DFT results

CmSiO4 (space group I41/amd) / DFT-r2SCAN / formation energy from the elements: -2.97 eV/atom
NaSb3O8 (space group P21/c), (110) surface / DFT-r2SCAN (remark: may be polar) / surface energy γ: 1.34 J m-2
RhPO4 (011) (space group Cmcm) / DFT-r2SCAN / surface energy γ: 1.38 J m-2
Ba24Bi15O60(NO4) (space group R3m) / DFT-r2SCAN / net magnetization: 0.00 μB/atom
full-Heusler Co2FeGe / DFT-r2SCAN / maximum on-site magnetic moment: 3.12 μB / μ0M: 1.51 T / abs(P(EF)): 100 %; vs experiment: saturation moment per atom = 1.435 μB (full-Heusler)
Ti6Co8Be15 (111) (space group Fm-3m) / DFT-r2SCAN / surface energy γ: 2.38 J m-2
Ho2ScNi2 (space group R-3) / DFT-r2SCAN / crystallographic density Dx: 8.01 g/cc / energy relative to competing phases: 14 meV atom⁻¹ / electronic density of states at the Fermi level N(EF): 0.91 per eV per atom
Ge3SiO8 (space group P-421m) / DFT-HSE06 / calculated energy gap: 4.41 eV
Ta3Ir12As2 (space group C222) / DFT-r2SCAN / formation energy from the elements: -0.52 eV/atom
La4Bi2O9 (space group P1) / DFT-HSE06 / calculated direct band gap: 3.83 eV
Yb4SiTe2 (space group I-42d) / DFT-r2SCAN / G-modulus: 29 GPa / Young's modulus (Y): 71 GPa
X2-Lu2SiO5 (space group C2/c) / DFT-r2SCAN / average volume per atom: 12.9 Å³/atom; vs experiment: volume = 12.86 Å³/atom (293 K, diffraction)